Computed values

1. WMoS3Se in P3m1: GW (G₀W₀@PBE) calculated bandgap energy 1.36 eV
2. ordered Ga0.5Al1.5O3 in R3: PW91 calculated bandgap energy 4.88 eV; vs experimental value: Ga0.5Al1.5O3 (alloy, R-3c): band gap = 7.88 eV (film, XPS energy-loss onset)
3. ordered Sn0.2Ge0.4Si0.4 in R3m, at 1 GPa: HSE03 calculated bandgap energy 0.30 eV
4. MgCu4Sn in F-43m, +2% uniaxial strain along [110], other dimensions held: DFT-LDA calculated bandgap energy 0.00 eV
5. LaNbO4 in Pmc21: r2SCAN meta-GGA calculated bandgap energy 3.19 eV; vs experimental value: LaNbO4 (monoclinic fergusonite, C2/c): band gap = 4.35 eV (powder, UV-vis diffuse reflectance)
6. C54 TiSi2 in Fddd, +1.5% biaxial strain in the (001) plane: r2SCAN meta-GGA calculated bandgap energy 0.00 eV; vs experimental value: unstrained TiSi2 (face-centred orthorhombic, Fddd): band gap = 0 eV (a metal, no gap)
7. CeC3O6H3 in R3m, -2% biaxial strain in the (0001) plane: r2SCAN meta-GGA calculated bandgap energy 0.00 eV
8. spinel MgIn2O4 in Fd-3m: r2SCAN meta-GGA calculated bandgap energy 2.58 eV
9. ordered Ta0.75Nb0.25Co2 in R3m, +3% biaxial strain in the (0001) plane: DFT (PBEsol) calculated bandgap energy 0.00 eV
10. PbTiO3 in P4mm: PBE0 calculated bandgap energy 3.46 eV
11. HfRuMoN3 in I4mm, at 8 GPa: PW91 calculated bandgap energy 0.00 eV
12. linnaeite (Co3S4), +1.5% biaxial strain in the (110) plane: r2SCAN meta-GGA calculated bandgap energy 0.00 eV
13. MnCoSn2 in Fm-3m, -2.4% biaxial strain in the (111) plane: DFT (PBEsol) (remark: not the ground state) calculated bandgap energy 0.00 eV
14. SnPtS3Se in P3m1, -2.4% biaxial strain in the (0001) plane, other dimensions held: GW (G₀W₀@PBE) calculated bandgap energy 1.14 eV
15. SSeI4 in Cmmm, at 1 GPa: rev-vdW-DF2 calculated bandgap energy 0.53 eV
16. YScSi2O7 in C2, +1.6% biaxial strain in the (100) plane, other dimensions held: HSEsol calculated bandgap energy 6.53 eV
17. ordered SnS0.25Se0.75 in Pm: GW (G₀W₀@PBEsol) calculated bandgap energy 0.86 eV; vs experimental value: SnS0.25Se0.75 (alloy, Pnma): band gap = 0.99 eV (77 K)
18. LuPtBi in P-43m: DFT (PBE) calculated bandgap energy 0.00 eV
19. TiSn2SiO8 in P3m1, at 4 GPa: MS2 calculated bandgap energy 3.72 eV
20. NaAg3Li4S4 in P-43m: r2SCAN meta-GGA calculated bandgap energy 1.49 eV
21. SnWO5 in Pm: HSE06 hybrid DFT calculated bandgap energy 1.81 eV
22. ordered Hf0.25Zr0.75N in P4/mmm, +2.4% biaxial strain in the (001) plane: RPBE calculated bandgap energy 0.00 eV
23. GeSi3O8 in C2, -1.6% biaxial strain in the (001) plane: HSE06@PBE calculated bandgap energy 6.77 eV
24. Co2P2S3Se3 in R3: DFT-LDA calculated bandgap energy 0.00 eV
25. Hf3Mo3C4Si2 in P-3m1: DFT (PBEsol) calculated bandgap energy 0.00 eV
26. PdRuCo8 in P2/m, -1% biaxial strain in the (010) plane: rev-vdW-DF2 calculated bandgap energy 0.00 eV
27. SbVSe4, 2D form, +0.8% uniaxial strain in its plane, at right angles to a shortest lattice vector: DFT (PBEsol) calculated bandgap energy 0.00 eV
28. MnHgSe2 in Cm, +3% uniaxial strain along [001]: PBE0 calculated bandgap energy 1.61 eV
29. Ti3MoSi3Ge in Pmm2, +1.6% biaxial strain in the (100) plane: WC calculated bandgap energy 0.00 eV
30. tetragonal LaOF: GW (G₀W₀@PBE) (remark: doubtful) calculated bandgap energy 7.38 eV
31. Ge2SiN4 in Cc: B3LYP calculated bandgap energy 4.36 eV
32. cubic In2CdS4: HSE06@PBE calculated bandgap energy 2.37 eV; vs experimental value: band gap = 2.21 eV (300 K, indirect, reflectivity)